- LiCd2AlS4 (Pm, No. 6): HSEsol average volume per atom 21.8 Å³/atom
- Li8SnB (I4/mmm, No. 139): DFT (PBE) average volume per atom 17.3 Å³/atom
- KAgCl3 (P21/c): HSEsol average volume per atom 25.5 Å³/atom
- Ce3Ga2B12 (Cmmm, No. 65): DFT (r2SCAN) average volume per atom 12.1 Å³/atom
- SrSn2N2 (P-3m1, No. 164): DFT (r2SCAN) average volume per atom 19.7 Å³/atom
- ZnMn2O4 (Fddd): DFT (r2SCAN) average volume per atom 10.7 Å³/atom [experimental value: ZnMn2O4 (I41/amd): volume = 10.80 Å³/atom (diffraction)]
- BaFeCoGe2 (P4/nmm, No. 129): DFT (r2SCAN) average volume per atom 20.7 Å³/atom
- Na2Ta2V2O11 (R-3m, No. 166): r2SCAN+U average volume per atom 13.7 Å³/atom
- LiBaTaSe4 (I222): r2SCANh average volume per atom 30.4 Å³/atom
- SrGe3Br6 (P3m1, No. 156): r2SCAN+rVV10 average volume per atom 31.6 Å³/atom
- LaIr2AlSi (I4mm): DFT (PBE) average volume per atom 18.5 Å³/atom
- Tl2Cu3GaSe4 (P42/mcm, No. 132): DFT (r2SCAN) average volume per atom 22.1 Å³/atom
- NaNb2O4 (Pnnm): DFT (r2SCAN) average volume per atom 12.7 Å³/atom
- CaTm2O4 (Pnma, No. 62): hybrid DFT (HSE06) average volume per atom 13.3 Å³/atom
- ScTi2Co (Cmcm): DFT (PBE) average volume per atom 17.1 Å³/atom
- ZrGeTe (P4/nmm, No. 129): DFT (PBE) average volume per atom 22.1 Å³/atom [experimental value: volume = 21.42 Å³/atom (diffraction)]